tetragonal ordered Cu₄Si₀.₅Ge₀.₅ in P4/m
functional: r2SCAN meta-GGA
bulk modulus: 156 GPa

hexagonal Mg₃La₃Ir₂Au(101̄0) surface in P6̄2m, 19.6 Å thick
functional: HISS
remark: doubtful: it includes the strain energy of another functional's geometry
surface energy: 0.9 J/m2

Ge3C2 in Imm2, neutral C vacancy (site 2 of 2), 30-atom cell, Ge-rich
functional: HSE06 hybrid DFT
remark: doubtful: it includes the strain energy of another functional's geometry
formation energy: 3.3 eV

tetragonal TiRh₂Sn in I4/mmm, substitutional manganese impurity at the titanium site, 1 out of 8
functional: DFT-LDA
density of states within about 0.4 eV of the Fermi level: 0.613 states/eV per atom
spin polarisation near the Fermi level: 4.04 %
net spin moment of the cell: 4.374 μB
largest spin moment on one atom: 3.572 μB

tetragonal Ti₁₂NiAl₃ in P4/mmm, substitutional germanium impurity at the aluminum site (site 2 of 2), 1 out of 6
functional: optB88-vdW
density of states within about 0.4 eV of the Fermi level: 1.261 states/eV per atom

tetragonal Sc₄CNO₂(100) surface in I4/mmm, 4.5 Å thick
functional: HSE06 hybrid DFT
remark: doubtful: it includes the strain energy of another functional's geometry
surface energy: 1.2 J/m2

tetragonal BaPtGa(100) surface in P4/nmm, 11.6 Å thick
functional: HSE06 hybrid DFT
theoretical band gap: 0.0 eV

rhombohedral In₄GaAlN₆ in R3, substitutional carbon impurity at the nitrogen site (next to 4 In), 1 out of 12
functional: r2SCAN meta-GGA
lattice constant a: 5.898 Å
lattice constant c: 16.74 Å
mean distance from the doped site to its 4 nearest neighbours: 2.129 Å
change in volume per atom: 0.827 %

tetragonal IrRhNi₂Al₄ in P4/mmm, substitutional cobalt impurity at the nickel site, 1 out of 8
functional: r2SCAN meta-GGA
substitution energy: 0.3 eV

trigonal ordered Cd₀.₂₅Zn₀.₇₅Se₀.₇₅Te₀.₂₅ in P3m1
functional: PET-OMat-S (machine-learned potential)
remark: without LO-TO splitting
highest zone-center phonon: 211 cm-1

orthorhombic CaCuAl(100) surface in Pnma, 10.5 Å thick
functional: DFT (PBEsol)
work function: 4.0 eV

Nb2Cu in I4/mcm, (101) surface, 3.8 Å film
functional: CHGNet 0.3.0 (machine-learned potential)
surface energy: 1.7 J/m2

tetragonal iron vanadate (FeVO₄) in I4̄m2
functional: DD-RSH-CAM
theoretical widest gap near the Fermi level: 5.562 eV
theoretical gap between filled and empty levels: 5.562 eV
largest spin moment on one atom: 4.209 μB
lab value: FeVO4 (P-1): ordered moment = 4.51 μB (for Fe, the largest of three sites, along the ellipse's major axis, at 2 K, by neutron diffraction); FeVO4 (phase I, P-1): band gap = 2.1 eV

La2Ni2Ga in P4/mbm
functional: r2SCAN meta-GGA
volume: 21 Å³/atom

gamma′-Ni3Al in Pm-3m, Rh substituting for Al, 1 in 8
functional: r2SCAN meta-GGA
lattice constant a: 3.536 Å
mean distance from the doped site to its 12 nearest neighbours: 2.507 Å
change in volume per atom: 0.809 %

rhombohedral TiV₂MoO₆ in R3
functional: WC
remark: doubtful
largest spin moment on one atom: 1.638 μB

orthorhombic lead dioxide (PbO₂) in Pnnm, (001) surface plane, 8.5 Å thick
functional: HSE06 hybrid DFT
theoretical band gap: 1.0 eV
lab value: bulk PbO2 (β, P42/mnm): optical gap = 1.7 eV

monoclinic InB₄P₃Sb₂ in Cm
functional: r2SCAN+rVV10
volume: 17 Å³/atom

monoclinic LaScNiS₃(010) surface in P2₁/m, 3.7 Å thick
functional: HSE06 hybrid DFT
ionization potential: 4.6 eV

AgSnBi in I4mm, (100) surface, 6.7 Å film
functional: DFT-LDA
surface energy: 0.6 J/m2

orthorhombic Ag₂GeS₃(100) surface in Imm2, 7.6 Å thick
functional: r2SCAN meta-GGA
surface energy: 0.2 J/m2

Be4Cu8Sn4PS15 in Cm
functional: TM
theoretical gap between filled and empty levels: 0.000 eV

tetragonal ordered PbS₀.₅Se₀.₅ in P4/mmm, neutral vacant selenium site, pure-element reservoirs, 32-atom supercell
functional: PET-OMat-S (machine-learned potential)
formation energy: 2.1 eV

Sr3InO in Pm-3m, Sn substituting for In, 1 in 7
functional: r2SCAN meta-GGA
substitution energy: -1.1 eV